NbW2C2Si in Amm2 by r2SCAN meta-GGA => density of states within about 0.2 eV of the Fermi level 0.406 states/eV per atom, Drude plasma energy (mean over directions) 3.336 eV, resistivity times mean free path, ρλ (mean over directions) 17.49 10⁻¹⁶ Ω m²
MgZn8 in I4/mmm by DFT (PBEsol) => lowest optical phonon at the zone centre (negative if imaginary) 63.49 cm⁻¹
Ga2Al2SrBaO8 in P-3 by DFT (PBEsol) => bulk modulus 101 GPa
two-layer pseudowollastonite (CaSiO3), +2.4% uniaxial strain along [001], other dimensions held by DFT (PBEsol) => lowest optical phonon at the zone centre (negative if imaginary) 58.49 cm⁻¹, mean electronic relative permittivity 2.894, long-wavelength refractive index (mean over directions) 1.701; vs experiment: unstrained CaSiO3 (pseudowollastonite, C2/c): refractive index 1.611 (at 589 nm)
CuIr2Ba in R3m by HSE12s+SOC => volume 23 Å³ per atom
Al3P2As in Imm2, +0.5% biaxial strain in the (100) plane by DFT (PBEsol) => energy relative to the unstrained cell 0.534 meV/atom, mean in-plane stress, positive in tension 0.823 GPa
NaK2IBr2 in Immm by DD-PBE0 => calculated band gap 6.3 eV
Ga2S2Te in I4_1md, +1.5% biaxial strain in the (110) plane by r²SCAN50 => calculated smallest direct gap 5.442 eV
LiNaH4O2BrI in Pm, at 8 GPa by DFT-LDA (remark: without LO-TO splitting) => highest zone-center phonon 3302 cm⁻¹
AlMn2B2 MAB phase, +3% biaxial strain in the (001) plane by PBEsol+SOC => calculated band gap 0.0 eV; vs experiment: unstrained AlMn2B2 (Cmmm): band gap 0 eV (metallic, no gap)
AuBa4NaC2O10 in I-42m, at 12 GPa by DFT-LDA => calculated band gap 2.6 eV
CrTa5 in C2/m, +2% uniaxial strain along [001], other dimensions held by PET-OMat-S (machine-learned potential) (remark: without LO-TO splitting) => highest zone-center phonon 207 cm⁻¹
SrBaNa2As2 in P-4m2 by r²SCAN+D3(BJ) => hole mass (harmonic mean over directions) 1.141 m_e
Ru2NiAl3 in P-3m1 by WC+SOC => calculated band gap 0.0 eV
TlHHfF6 in P1 by DFT (PBEsol) (remark: doubtful) => volume 18 Å³ per atom
N2O in Pnma by HSE06+D3(BJ) => volume 17 Å³ per atom
BiSbGeO5 in Cm, +1.6% uniaxial strain along [001] by r2SCAN meta-GGA => lowest optical phonon at the zone centre (negative if imaginary) 17.18 cm⁻¹, mean electronic relative permittivity 4.691, long-wavelength refractive index (mean over directions) 2.166
Co3FeCa2Si2P2 in C2, -1.2% biaxial strain in the (001) plane by r2SCAN meta-GGA => density of states within about 0.2 eV of the Fermi level 0.412 states/eV per atom, energy relative to the unstrained cell 3.630 meV/atom, mean in-plane stress, positive in tension -3.490 GPa
Os2SrO6 in P-31m by DFT-LDA (remark: doubtful: so small a gap may close between the k-points) => calculated band gap 0.0 eV
WYN3 in R3c by DFT (PBEsol) => volume 12 Å³ per atom
Mg2Ta2IBr7 in Cm, on the lattice of Mg2V2IBr7 by BEEF-vdW => density of states within about 0.4 eV of the Fermi level 0.470 states/eV per atom
SnAuIn in F-43m by DFT (PBEsol) (remark: doubtful: two programs disagree under PBEsol) => electron-phonon coupling constant λ 0.437
LiNaSe in P4/nmm by HSE06 hybrid DFT => calculated smallest direct gap 3.414 eV
Mo2ReNbSe8 in Pmm2, +3% biaxial strain in the (010) plane by r²SCAN+rVV10 => density of states within about 0.4 eV of the Fermi level 0.394 states/eV per atom, energy relative to the unstrained cell 22.81 meV/atom, mean in-plane stress, positive in tension 5.690 GPa
NbO-type WN, +2% biaxial strain in the (001) plane by LAK => density of states within about 0.2 eV of the Fermi level 0.247 states/eV per atom, energy relative to the unstrained cell 22.73 meV/atom, mean in-plane stress, positive in tension 15.35 GPa
RhNaTe2 in P-3m1 by GW (G₀W₀@r²SCAN) => calculated band gap 1.0 eV
CoMo in P4/mmm, +1% biaxial strain in the (001) plane by BEEF-vdW => density of states within about 0.2 eV of the Fermi level 0.750 states/eV per atom, mean Fermi velocity 4.633 10⁵ m/s, energy relative to the unstrained cell 3.328 meV/atom, mean in-plane stress, positive in tension 4.233 GPa
Ga3InNP2As in Pmm2, +3% biaxial strain in the (001) plane by MACE-MPA-0 (machine-learned potential) => lowest optical phonon at the zone centre (negative if imaginary) 73.21 cm⁻¹
Hg4ZnSSeTe3 in Cm by r2SCAN meta-GGA => mean distance from the Zn site to its 4 nearest neighbours 2.525 Å
Zn2Mg2SSe3 in P3m1, +1% uniaxial strain along [11-20] by v2-sregTM => calculated band gap 1.9 eV
NbTa5C2N4 in Amm2 by DFT (PBEsol) => formation energy -1.0 eV per atom
VSbO5 in C2/c by HSE06 hybrid DFT => calculated band gap 3.6 eV